Calculated properties

## orthorhombic AgMnTiTe4 [Imma]
DFT-PBEsol results
volume: 26.5 Å³/atom

## monoclinic Co2Ru4Ni6Cu3 [C2/m], -0.75% uniaxial deformation along [010]
PET-OMat-S (machine-learned potential) results
volume: 11.8 Å³/atom

## trigonal AuAgIn2 [P3m1], at 4 gigapascals
DFT (r2SCAN) results
volume: 20.1 Å³/atom

## tetragonal MgCdZn2Se4 [I-42m]
hybrid DFT (HSE06) results
calculated smallest direct gap: 2.368 eV
hole mass (harmonic mean over directions): 0.351 m_e

## tetragonal MgCoNi2B [P4/mmm]
DFT-PBEsol results
volume: 11.0 Å³/atom

## orthorhombic Sn2CdS3 [Cmmm], Amm2 configuration
DFT (r2SCAN) results
density: 5.351 g/cm³
mean distance to the nearest neighbour: 2.794 Å
lattice constant a: 5.708 Å
lattice constant b: 17.00 Å
lattice constant c: 5.706 Å

## monoclinic C6H4Br2O2Se [Pc]
r2SCAN+D3(BJ) results
remark: without LO-TO splitting
highest zone-center phonon: 3140 cm-1

## orthorhombic Sr4AgCu3 [Pmm2], -1% uniaxial deformation along [100]
CHGNet 0.3.0 (machine-learned potential) results
volume: 29.5 Å³/atom

## rhombohedral NaBrF2 [R-3m], (0001) plane strained biaxially by -1.2%
DFT (r2SCAN) results
median energy of the optical transitions: 8.594 eV
energy relative to the unstrained cell: 1.052 meV/atom
mean in-plane stress, positive in tension: -0.551 GPa

## WB2 [R-3m]
DFT-PBEsol results
volume: 9.1 Å³/atom
measured: WB2 (P6/mmm): volume = 8.03 Å³/atom (diffraction)

## monoclinic SbO2IF8 [P21/c], at 2 gigapascals
r2SCAN+D3(BJ) results
longest distance from F to its first shell of neighbours: 1.873 Å
change in volume: -8.664 %

## monoclinic Ru7Si2O12 [C2/c]
DFT-PBEsol results
volume: 10.3 Å³/atom

## monoclinic GaAl3P2Sb2 [Cm], +3% equibiaxial strain in (001), other strain components zero
DFT (r2SCAN) results
calculated smallest direct gap: 0.540 eV

## hexagonal SrAuAs [P-6m2]
HSE03+SOC results
volume: 25.0 Å³/atom

## trigonal Pt9LiAg2 [P-3m1], (0001) plane strained biaxially by -1.6%
DFT-PBEsol results
density of states within about 0.4 eV of the Fermi level: 0.758 states/eV per atom
energy relative to the unstrained cell: 10.16 meV/atom
mean in-plane stress, positive in tension: -7.046 GPa

## A7 P, (0001) plane strained biaxially by -2%
rev-vdW-DF2 results
reflectance at 589 nm: 58.89 %
refractive index at 589 nm: 4.535
extinction coefficient at 589 nm: 3.673
refractive index at 193 nm: 1.050
extinction coefficient at 193 nm: 3.079
measured: unstrained P (yellow, I-43m): refractive index = 2.1168